## aragonite-type SrCO₃, (001) surface plane, 12.8 Å film
MACE-MPA-0 (machine-learned potential) results
surface energy: 0.75 J/m2

## MoNbSe₃Te [No. 156], neutral Se vacancy (site 2 of 3), under +0.8% of biaxial strain in the (0001) plane (on the ordered crystal's own axes), 24-atom cell
LDA results
remark: doubtful
DOS within ~0.4 eV of EF: 0.338 states/eV per atom

## tetragonal Ni₂BaP₄, La incorporated on the Ba sublattice, 1 in 4
PBEsol results
a-axis lattice constant: 6.512 Å
cell length c: 5.620 Å
average bond length at the dopant site (24 nearest neighbors): 3.463 Å
change in cell volume per atom: -1.374 %

## ZnSnO3 [C2/m], (001) surface, 18.0 Å film
HSE06@PBE results
ionization energy: 8.99 eV

## rock-salt ZrN [No. 225], B incorporated on the N sublattice, 1 in 16
LDA results
DOS within ~0.4 eV of EF: 0.320 states/eV per atom

## SnSi3 [Fmm2], (010) surface, 9.6 Å film, hydrogen-capped
RPBE results
EA: 3.50 eV

## PdAu intermetallic [No. 166]
PBE results
remark: doubtful
DOS within ~0.2 eV of EF: 0.660 states/eV per atom

## Ge₄Si₃C [No. 6], Sb incorporated on the Ge sublattice (site 2 of 4), 25% Sb
PBE results
a-axis lattice constant: 6.869 Å
cell parameter along the b axis: 3.879 Å
cell length c: 6.578 Å
average bond length at the dopant site (4 nearest neighbors): 2.635 Å
change in cell volume per atom: 6.253 %

## yttrium aluminum oxide YAlO₃, slab model of the (112̄0) surface, about 8 Å thick (on the ordered crystal's own axes), with S for the outermost O
r²SCAN results
EA: 4.19 eV

## SiH [No. 164], 2D form, 5 layers
r2SCAN+D3(BJ) results
thickness d from the bottommost to the topmost atom: 23.43 Å

## Ba₂Bi₃ intermetallic [No. 71]
PBEsol results
volume per atom: 37.8 A^3/atom
measured: volume 38.43 Å³/atom (293 K, diffraction)

## Hf₂ZrMoPb₂ intermetallic [No. 71], (001) surface plane, 7.6 Å film
PBEsol results
average nearest-neighbor distance: 2.893 Å
height difference between the highest and lowest nuclei in the film: 5.073 Å
min. internuclear distance: 2.797 Å

## NbV, (100) film, about 8 Å thick, with Cr for the outermost V
PBE results
remark: doubtful
average nearest-neighbor distance: 2.573 Å
thickness d from the bottommost to the topmost atom: 6.225 Å
distance from a substituted site to the nearest host atom in the film: 2.479 Å

## In4Sb3As [P-43m]
PBEsol results
bulk modulus B: 45 GPa

## wurtzite AlP [P63mc], (10-10) surface, 16.8 Å film
AM05 results
ionization energy: 5.58 eV

## GaAlPSb [R3m]
PET-MAD-S 1.6 (machine-learned potential) results
formation enthalpy: -0.38 eV atom⁻¹